Task: estimate the PBEsol result for W₂GeSi₃ in Cm, No. 8.
Answer: formation energy per atom -0.33 eV/atom

Q: What does BEEF-vdW give for ZnP₂ in R3m, No. 160 (-1% (112̄0) biaxial strain)?
A: The mean atomic volume is 16.4 Å³ per atom.
Experiment gives unstrained ZnP2 (P41212) a volume of 19.99 Å³/atom (diffraction).

Task: estimate the r2SCAN result for PtPd7 in Cmmm (+3% uniaxial strain along [001]).
Answer: mean atomic volume 15.1 Å³ per atom

Q: What does r2SCAN give for CuAu₃La₄ in Pmm2, No. 25?
A: The calculated energy band gap is 0.00 eV.

Task: estimate the PET-OMat-S (machine-learned potential) result for Co₅Ni₂Pt₂Ru in P4mm, No. 99.
Answer: lowest ω_opt(Γ) (< 0 if imaginary) 66.70 cm^-1

Q: What does SG4 give for CdHgSTe in R3m, No. 160 (+2% (0001) biaxial strain)?
A: The mean atomic volume is 30.3 Å³ per atom.

Task: estimate the MACE-MPA-0 (machine-learned potential) result for OsTa₂ in P3̄m1, No. 164.
Answer: formation energy per atom -0.15 eV/atom

Q: What does PET-OMat-S (machine-learned potential) give for SbAl₃N₄ in Cm, No. 8?
A: The formation energy per atom is -0.67 eV/atom.

Q: What does AM05 give for SnMgLi₂S₄ in I4̄, No. 82?
A: The calculated energy band gap is 2.56 eV.

Task: estimate the SCAN+rVV10 result for SrRbSb in P6₃/mmc, No. 194.
Answer: hole eff. mass (directional harmonic avg.) 0.182 m_e

Task: estimate the r2SCAN result for Sn2SiGe2 in R3m.
Answer: mean atomic volume 27.0 Å³ per atom

Task: estimate the HSE06 result for TlAsP₂O₆ in P2₁, No. 4.
Answer: calculated energy band gap 4.83 eV

Task: estimate the r2SCAN result for In₃Ca in Pm3̄m, No. 221 (in the unit cell of CaPb₃) (remark: doubtful).
Answer: electronic density of states near the Fermi level (within about 0.2 eV) 0.541 states/eV per atom and Fermi velocity averaged over the Fermi surface 8.313 10⁵ m/s

Task: estimate the r2SCAN result for MoSrNO₂ in P4/mmm, No. 123.
Answer: mean atomic volume 12.5 Å³ per atom

Q: What does r2SCAN give for Ni₃Rh in Pmmn, No. 59 (remark: without LO-TO splitting)?
A: The top zone-centre optical mode is 268 cm^-1.

Task: estimate the PET-OMat-S (machine-learned potential) result for FeCo5Li2 in I4/mmm (-0.8% uniaxial strain along [100]).
Answer: mean atomic volume 11.0 Å³ per atom

Task: estimate the HSE06 result for PtCoMnMg in F4̄3m, No. 216.
Answer: bulk modulus B 96 GPa

Task: estimate the PBEsol result for Cs₃Cl₂Br in P6̄m2, No. 187 (remark: without LO-TO splitting).
Answer: top zone-centre optical mode 144 cm^-1

Q: What does TASK give for TiScNa₂O₄ in P2/m, No. 10 (+0.8% (001) biaxial strain)?
A: The net spin moment is 0.12 μB per atom.

Q: What does MVS give for AlInZrV in P4mm, No. 99?
A: The electronic density of states near the Fermi level (within about 0.2 eV) is 0.673 states/eV per atom.

Q: What does r2SCAN give for Al₄InMn₅ in P4/mmm, No. 123?
A: The net spin moment is 1.29 μB per atom.

Q: What does SevenNet-l3i5 (machine-learned potential) give for ScTi2Cr3 in P4/mmm (remark: not the ground state)?
A: The elastic modulus C44 is 2.12 GPa and the Poisson's ratio (Hill) is 0.461.

Q: What does HSE06 give for MoZr₄N₅ in R3̄m, No. 166?
A: The calculated energy band gap is 0.00 eV.

Task: estimate the GW (G0W0 from r2SCAN) result for HgCdTl₄Si₂S₈ in P4̄2m, No. 111 (remark: doubtful).
Answer: Im(ñ) at 589 nm 0.000